{"compound": "Zr2RhGa", "space_group": "Pmmm", "method": "DFT-PBEsol", "calculated density [g/cm3]": 8.401, "mean NN distance [Å]": 2.857, "unit cell dimension a [Å]": 3.098, "lattice parameter b [Å]": 3.740, "c-axis lattice parameter [Å]": 6.056, "mean bond length between the Zr site and its 12 nearest neighbours [Å]": 2.929}
{"compound": "ZnTe", "space_group": "P63mc", "expt.": "ZnTe (F-43m): band gap 2.26 eV (bulk)", "method": "DFT-PBEsol", "theoretical E_g (direct) [eV]": 1.281}
{"compound": "SnSi4Ge5", "space_group": "R3m", "system": "+2% biaxial strain in the (0001) plane", "method": "GFN1-xTB (tight binding)", "volume per atom [Å3/atom]": 25}
{"compound": "CdHgSSe", "space_group": "P3m1", "method": "WC", "volume per atom [Å3/atom]": 27}
{"compound": "SrC2N2Se2", "space_group": "C2/c", "system": "under uniaxial strain of -3.6% in the [001] direction", "method": "MS2", "theoretical E_g (direct) [eV]": 3.560}
{"compound": "4H-SnS2", "space_group": "P63mc", "expt.": "band gap 2.22 eV (4-layer polytype, optical absorption)", "method": "DFT (LDA)", "theoretical band gap [eV]": 1.1}
{"compound": "GeSi5N8", "space_group": "Pm", "system": "under biaxial strain of +1.6% in the (001) plane", "method": "GFN1-xTB (tight binding)", "volume per atom [Å3/atom]": 12}
{"compound": "EuSrAsI", "space_group": "R3m", "system": "applied [1-100]–[0001] shear of +6.75%", "method": "HSEsol", "largest single-site spin moment (m_max) [μ_B]": 6.731}